Simulation summary

Al2AsSb [#160]
functional: r2SCAN
calculated band gap Eg: 0.9 eV

K2NiF4-type SnBa2O4, -1% [110] uniaxial strain
functional: rigid-ion Morse (force field)
cell volume per atom: 16 Å³ per atom
lab value: unstrained SnBa2O4 (I4/mmm): volume = 16.17 Å³/atom (diffraction)

CdRuSr2O6 [#12]
functional: v2-sregTM
calculated band gap Eg: 0.0 eV

TaScSr2O6 [#123]
functional: PBEsol
stiffness matrix element C33: 355.9 GPa
stiffness matrix element C44: 84.43 GPa
Poisson's ratio (Hill): 0.249
aggregate compressional wave velocity VP: 6.883 km s⁻¹
S-wave velocity of the polycrystalline material: 3.981 km s⁻¹
ΘD (elastic): 556.4 K